Computed values

- cubic tetrafluorosilane [I-43m, #217]: HSE06+D3 lowest Γ-point phonon frequency excluding acoustic modes (imaginary reported as negative) 108.1 cm⁻¹
- trigonal ordered Mg0.75Zn0.25O [P3m1, #156]: DFT-r2SCAN direction-averaged lattice contribution to the thermal conductivity at 300 K 41.44 W/m·K, κ_ph(300 K) perpendicular to the c axis 51.85 W/m·K, c-axis κ_lat at 300 K 20.63 W/m·K, directionally averaged lattice thermal conductivity at 300 K without isotope scattering 45.17 W/m·K
- orthorhombic ordered AlP0.75Sb0.25 [Amm2, #38]: DFT-PBEsol atomic volume 22 Å³ per atom
- orthorhombic NbNi [Cmcm, #63]: DFT-PBEsol lowest Γ-point phonon frequency excluding acoustic modes (imaginary reported as negative) 129.4 cm⁻¹
- monoclinic Br2O2Pb4S [C2/m, #12]: MACE-MPA-0 (machine-learned potential) bulk modulus B 28 GPa
- monoclinic HSeTeY [Pm, #6]: DFT (LDA) (remark: doubtful: it includes the strain energy of another functional's geometry) alloy formation enthalpy from the P21/m parent compounds YHSe2 and YHTe2 21.87 meV atom⁻¹
- tetragonal F4KMgTl [I4mm, #107]: optB88-vdW ΔE_f -3.1 eV atom⁻¹
- orthorhombic InMg2Zn [Cmmm, #65]: DFT-r2SCAN ΔE_f -0.1 eV atom⁻¹
- monoclinic BaO3Pb2 [C2/c, #15]: MACE-MPA-0 (machine-learned potential) bulk modulus B 33 GPa
- Heusler TiCo2Al [Fm-3m]: BLYP atomic volume 13 Å³ per atom
- trigonal As2Ga3InP2 [P3m1, #156], at p = 1 GPa: RS-DDH calculated VBM–CBM gap 1.3 eV
- SrMg2PtZn [I4mm]: PET-OMat-S (machine-learned potential) ΔE_f -0.5 eV atom⁻¹
- tetragonal AgNiPtZn [I-4m2, #119], at the lattice parameters of MgPtNiZn: DFT-PBEsol mean ρ_0 × λ over crystal directions 9.118 10⁻¹⁶ Ω m², ρ_0λ within the basal plane 9.732 10⁻¹⁶ Ω m², out-of-plane (c-axis) ρλ product 8.096 10⁻¹⁶ Ω m²
- rhombohedral ordered Pt3Te1.5Se0.5 [R3, #146]: DFT-PBEsol bulk modulus B 124 GPa
- V8Au [I4/mmm], -2% biaxial strain in the (001) plane: DFT-HSE06 density of states within about 0.2 eV of the Fermi energy 0.682 states/eV per atom, E(ε) − E(0) 10.19 meV atom⁻¹, mean in-plane stress σ_∥ (positive = tensile) -6.194 GPa
- orthorhombic Ga3InPSb3 [Pmm2, #25], at the lattice parameters of InAl3PSb3: DFT-r2SCAN calculated E_g (direct) 0.182 eV
- hexagonal InSbSn [P63mc, #186], -2.4% [0001] uniaxial strain: r2SCAN+D3(BJ) E(ε) − E(0) 2.008 meV atom⁻¹, uniaxial normal stress (compression negative) -0.976 GPa
- Y6Si3TeS2 [C2/m]: DFT-r2SCAN atomic volume 24 Å³ per atom
- cubic CuGeSb [P213, #198]: DFT-r2SCAN density of states within about 0.4 eV of the Fermi energy 0.451 states/eV per atom
- tetragonal AgCuS4Tl2 [I-42m, #121], biaxially strained by +1.2% in the (001) plane: DFT-r2SCAN a-axis length 5.892 Å, lattice parameter c 11.08 Å, ρ_calc 6.115 g/cm3, nearest-neighbor distance averaged over all atoms 2.397 Å, distance from thallium to the closest atom in its first coordination shell 2.595 Å, maximum first-shell bond length around thallium 2.595 Å
- MAX-phase niobium gallium carbide, biaxially strained by +1.5% in the (0001) plane: DFT-r2SCAN lowest Γ-point phonon frequency excluding acoustic modes (imaginary reported as negative) 83.64 cm⁻¹
- trigonal Al2In4PSb5 [P3m1, #156], biaxially strained by -3% in the (0001) plane: DFT-HSE06 E(ε) − E(0) 19.94 meV atom⁻¹, mean in-plane stress σ_∥ (positive = tensile) -3.524 GPa
- Cd3ZnSe3Te [Cm], at 4.5 GPa: DFT-HSE06 calculated VBM–CBM gap 1.5 eV
- tetragonal Au4InNi [P4/mmm, #123]: DFT-PBEsol (remark: without LO-TO splitting) highest optical phonon frequency at Γ 200 cm⁻¹
- Hf2Ta3VC6 [P3m1]: DFT-PBEsol (remark: without LO-TO splitting) highest optical phonon frequency at Γ 710 cm⁻¹
- orthorhombic NiSiTi [Pnma, #62]: PET-OMAD-S (machine-learned potential) VRH shear modulus G 104.1 GPa, Hill-averaged Young's modulus 260.0 GPa, ν_VRH 0.248, speed of sound (longitudinal, polycrystalline) 7.312 km/s, v_t (polycrystal) 4.230 km/s, Debye temperature (elastic) 597.5 K
- hexagonal AuSnY [P63mc, #186]: DFT-r2SCAN ρ_calc 9.511 g/cm3, nearest-neighbor distance averaged over all atoms 2.865 Å, a-axis length 4.669 Å, lattice parameter c 7.482 Å, average distance from the Sn site to its 3 nearest neighbors 2.806 Å [observed: a = 4.636 Å (X-ray diffraction)]
- Sc2PdLi [Immm]: DFT-r2SCAN atomic volume 18 Å³ per atom
- monoclinic strontium metaniobate [C2/m, #12]: DFT (LDA) ΔE_f -3.2 eV atom⁻¹
- rhombohedral ordered In0.4Ga0.6P [R3m, #160]: DFT-HSE06 atomic volume 22 Å³ per atom
- Heusler Cu2GaSc [Fm-3m, #225]: DFT-PBEsol ΔE_f -0.4 eV atom⁻¹
- monoclinic ClGaS [P21/m, #11]: DFT (LDA) atomic volume 22 Å³ per atom